Simulation summary

SiH [P-3m1], -2% biaxial strain in the (0001) plane; HSE06@PBE; calculated Eg (direct): 3.016 eV
BiLiTe₂ [R3m], on the lattice of LiInTe2; PBE (remark: doubtful: the gap is so narrow that the bands may be crossed or inverted); calculated Eg (direct): 0.971 eV
Al₂PAs [Cm], +1.6% biaxial strain in the (001) plane; PBE; calculated Eg (direct): 1.774 eV
TaLuMg₂O₆ [P4/mmm]; HSE03; calculated Eg (direct): 1.589 eV
spinel cadmium indium oxide [Fd3̄m], +0.5% uniaxial strain along [110]; PBE; calculated Eg (direct): 0.947 eV
NaCl-type thallium monobromide, on the lattice of TlCl; r2SCAN; calculated Eg (direct): 2.242 eV [observed: unstrained TlBr (Pm-3m): smallest direct gap = 3.02 eV]
MoWS₄ [Pm], +2.25% biaxial strain in the (001) plane; HSE06@PBE; calculated Eg (direct): 2.080 eV [observed: unstrained Mo0.5W0.5S2 (alloy, P63/mmc): smallest direct gap = 1.86 eV (300 K, A exciton transition energy, exciton binding not added)]
InSc₂N₃ [Immm]; r²SCAN+rVV10; calculated Eg (direct): 2.045 eV
delafossite CuAlO2 [R-3m], +0.8% biaxial strain in the (0001) plane; PBEsol; calculated Eg (direct): 2.595 eV
Mo₂Se₃Te [P3m1], -0.75% biaxial strain in the (0001) plane; HSE06@PBE; calculated Eg (direct): 1.773 eV [observed: Mo2Se3Te (alloy, P63/mmc): optical gap = 1.42 eV (1 layer, photoluminescence peak)]
AlIn₂Sb₃ [P3m1]; HSE06@PBE; calculated Eg (direct): 0.734 eV
rock-salt PbTe [Fm-3m], -1% uniaxial strain along [001]; HSE06@PBE; calculated Eg (direct): 1.116 eV [observed: unstrained PbTe (rocksalt, Fm-3m): smallest direct gap = 0.32 eV (300 K, direct)]
ZnMg2N2 [P-3m1]; HSE06; calculated Eg (direct): 1.695 eV
titanium nitride fluoride [F4̄3m], on the lattice of HfNF; HSE06; calculated Eg (direct): 3.340 eV
CsPbBrCl2 [P4/mmm]; PBEsol; calculated Eg (direct): 1.506 eV [observed: CsPbBrCl2 (alloy, Pnma): band gap = 2.88 eV]
tin monocarbide [F4̄3m], on the lattice of WC; PBE; calculated Eg (direct): 1.802 eV
AlIn₇P₆Sb₂ [Pm]; HSE06; calculated Eg (direct): 0.381 eV
zinc silicon nitride [R3̄m], -1% biaxial strain in the (0001) plane; HSE06@PBE; calculated Eg (direct): 4.243 eV
Sn₂PbC₃ [P3m1], -2% uniaxial strain along [0001]; HSE06@PBE; calculated Eg (direct): 0.730 eV
Pb₆S₅Se [C2/m]; TPSS; calculated Eg (direct): 0.434 eV
NbTaRb₂O₆ [P4/mmm], on the lattice of K2TaNbO6; HSE06@PBE; calculated Eg (direct): 3.858 eV
wurtzite gallium(III) antimonide [P6₃mc]; LDA (remark: doubtful: the gap is so narrow that the bands may be crossed or inverted); calculated Eg (direct): 0.112 eV [observed: GaSb (P63mc): band gap = 0.84 eV (nanostructure, monochromated valence EELS onset)]
MgZn4S5 [I-4m2]; B3LYP; calculated Eg (direct): 3.665 eV
silicon(IV) selenide [Ibam], on the lattice of SiS2; PBEsol+D3(BJ); calculated Eg (direct): 1.450 eV
Ga4TeSe3 [P3m1], +2.4% uniaxial strain along [11-20]; PBE0@PBE; calculated Eg (direct): 1.607 eV
carbon [Fd3̄m]; HSE06; calculated Eg (direct): 7.032 eV [observed: smallest direct gap = 7.3 eV (diamond, Γ25'v to Γ15c)]
PbGeAs₂, 2D slab, on the lattice of PbSiAs2; rSCAN (remark: doubtful: the gap is so narrow that the bands may be crossed or inverted); calculated Eg (direct): 0.462 eV
cubic barium zirconium oxide [Pm3̄m], -0.75% biaxial strain in the (001) plane; rSCAN; calculated Eg (direct): 4.015 eV [observed: unstrained BaZrO3 (cubic perovskite, Pm-3m): smallest direct gap = 5.3 eV (Gamma-Gamma)]
Cd₄SSe₃ [Cm]; HSE06; calculated Eg (direct): 1.833 eV
spinel sodium wolframate, -1.5% uniaxial strain along [111]; PBE; calculated Eg (direct): 5.106 eV
cubic strontium dichloride, +2% biaxial strain in the (001) plane; PBEsol; calculated Eg (direct): 5.235 eV [observed: unstrained SrCl2 (Fm-3m): band gap = 7.5 eV (Cl K and L2)]
SiC [P3m1]; HSE06@PBE; calculated Eg (direct): 3.912 eV [observed: SiC (3C, F-43m): smallest direct gap = 6.0 eV (298 K)]